DFT results

When bromine substituting for fluorine in B2 KF (1 in 16) is calculated with GW (G₀W₀@HSE06), the theoretical max. energy gap near E_F is 9.752 eV and the theoretical HOMO-LUMO gap is 9.752 eV. Experimentally, undoped KF (rocksalt, Fm-3m) has a band gap of 10.7 eV.

We ran HSE06 hybrid DFT on phosphorus substituting for silicon (site 2 of 2) in AuSiAs (P1) (1 in 12) and found that its theoretical max. energy gap near E_F is 0.657 eV and its theoretical HOMO-LUMO gap is 0.000 eV.

When indium substituting for tin (6-fold site) in Sn2GeSi3N8 (R3m) (1 in 4) is calculated with HSE12s, the theoretical max. energy gap near E_F is 2.297 eV, the theoretical HOMO-LUMO gap is 0.000 eV, the total spin magnetic moment of the cell is 1 Bohr magnetons and the largest single-site spin moment (m_max) is 0.178 Bohr magnetons.

We ran SCAN0 on Se substituting for S (site 2 of 3) in ZrS2 (C2/m) (4.17% Se) and found that its theoretical max. energy gap near E_F is 2.741 eV and its theoretical HOMO-LUMO gap is 2.741 eV. When undoped ZrS2 (1T, P-3m1) is measured, the band gap is 1.68 eV.

When tellurium substituting for phosphorus in RuPSe (P21/c) (12.5% Te) is calculated with HSE06 hybrid DFT, the theoretical max. energy gap near E_F is 0.391 eV and the theoretical HOMO-LUMO gap is 0.000 eV.

When orthorhombic CaZrO3 (Pnma) is calculated with HISS, the theoretical max. energy gap near E_F is 6.603 eV and the theoretical HOMO-LUMO gap is 6.603 eV.

When lead substituting for indium (next to 2 As and 2 Sb) in In3Al3As4Sb2 (Cm) (1 in 9) is calculated with r2SCAN meta-GGA, the theoretical max. energy gap near E_F is 0.304 eV and the theoretical HOMO-LUMO gap is 0.000 eV.

When orthorhombic perovskite SrSnO3 (Pnma) is calculated with r²SCANh, the theoretical max. energy gap near E_F is 3.550 eV and the theoretical HOMO-LUMO gap is 3.550 eV. Experiment gives it a band gap of 3.9 eV (powder, 295 K, UV-Vis-NIR reflectance).

We ran rVV10 on selenium substituting for tellurium in SiTeI (C2/m) (5.56% Se) and found that its theoretical max. energy gap near E_F is 0.675 eV and its theoretical HOMO-LUMO gap is 0.675 eV.

We ran WC on Rb3GaF6 (rubidium gallium fluoride) (P-1) and found that its theoretical max. energy gap near E_F is 5.960 eV and its theoretical HOMO-LUMO gap is 5.960 eV.

We ran HSE06 hybrid DFT on selenium substituting for sulfur (next to 3 Cd and 3 Pb) in Pb2CdS3 (lead cadmium sulfide) (P-3m1) (1 in 27) and found that its theoretical max. energy gap near E_F is 1.364 eV and its theoretical HOMO-LUMO gap is 1.364 eV.

When CsAgSiAs2 (C2/m) is calculated with HSE06 hybrid DFT, the theoretical max. energy gap near E_F is 1.230 eV and the theoretical HOMO-LUMO gap is 1.230 eV.

When molybdenum substituting for tin in SnSb2Te4 (R-3m) (1 in 4) is calculated with r2SCAN meta-GGA (remark: doubtful: the moment doesn't fit the electron count, so bands are partly filled on this k-mesh), the theoretical max. energy gap near E_F is 0.252 eV and the theoretical HOMO-LUMO gap is 0.000 eV.

We ran HSE06 hybrid DFT on antimony substituting for tellurium (next to 2 Cd and 2 Zn) in CdZn3STe3 (Pmm2) (1 in 12) (remark: doubtful) and found that its theoretical max. energy gap near E_F is 0.409 eV and its total spin magnetic moment of the cell is 1 Bohr magnetons.

We ran HSE06 hybrid DFT on tellurium substituting for copper in chalcopyrite CuAlS2 (1 in 8) (remark: doubtful: a hybrid seldom loses a moment, so this one has probably kept a false state from its start) and found that its theoretical max. energy gap near E_F is 1.956 eV, its theoretical HOMO-LUMO gap is 0.000 eV, its total spin magnetic moment of the cell is 0.000 Bohr magnetons and its largest single-site spin moment (m_max) is 0.000 Bohr magnetons. Measurements on undoped CuAlS2 (I-42d) find a band gap of 3.45 eV.

When a neutral sulfur antisite on the tin site (site 3 of 4) in SnSSe (P3m1) (36-atom cell) is calculated with rev-vdW-DF2, the theoretical max. energy gap near E_F is 0.497 eV and the theoretical HOMO-LUMO gap is 0.497 eV. Experimentally, SnSSe (alloy, P-3m1) has a band gap of 1.59 eV (nanostructure, diffuse reflectance).

We ran HSE06 hybrid DFT on the neutral tellurium vacancy in Cs2PdTe2 (cesium palladium telluride) (Pbam) (30-atom cell) and found that its theoretical max. energy gap near E_F is 0.644 eV and its theoretical HOMO-LUMO gap is 0.644 eV.

When Ge substituting for As in a sheet of AsP (12.5% Ge) is calculated with GGA-PBEsol, the theoretical max. energy gap near E_F is 0.834 eV and the theoretical HOMO-LUMO gap is 0.316 eV.

When Ga substituting for Sn in Sn2Nb2O7 (C2/m) (25% Ga) is calculated with r2SCAN meta-GGA, the theoretical max. energy gap near E_F is 0.744 eV and the theoretical HOMO-LUMO gap is 0.744 eV. Measurements on undoped Sn2Nb2O7 (Fd-3m) find a band gap of 2.3 eV (powder, diffuse reflectance absorption edge).

When Ag2HgSe2 (silver mercury selenide) (P-1) is calculated with DD-PBE0, the theoretical max. energy gap near E_F is 1.367 eV and the theoretical HOMO-LUMO gap is 1.367 eV.

We ran DFT-LDA on ordered AlP0.25As0.75 (Pm) and found that its theoretical max. energy gap near E_F is 1.556 eV and its theoretical HOMO-LUMO gap is 1.556 eV.

When In2Ti2O7 (indium titanium oxide) (C2/m) is calculated with DSH, the theoretical max. energy gap near E_F is 5.857 eV and the theoretical HOMO-LUMO gap is 5.857 eV.

We ran HISS on cinnabar (HgS) (P3221) and found that its theoretical max. energy gap near E_F is 2.687 eV and its theoretical HOMO-LUMO gap is 2.687 eV. Measurements on HgS (P3221) find a band gap of 2.1 eV (red HgS).

We ran r2SCAN meta-GGA on silicon substituting for aluminum (next to 1 As and 3 P) in In2Al2P3As (P3m1) (1 in 8) (remark: doubtful: the moment doesn't fit the electron count, so bands are partly filled on this k-mesh) and found that its theoretical max. energy gap near E_F is 0.496 eV and its theoretical HOMO-LUMO gap is 0.000 eV.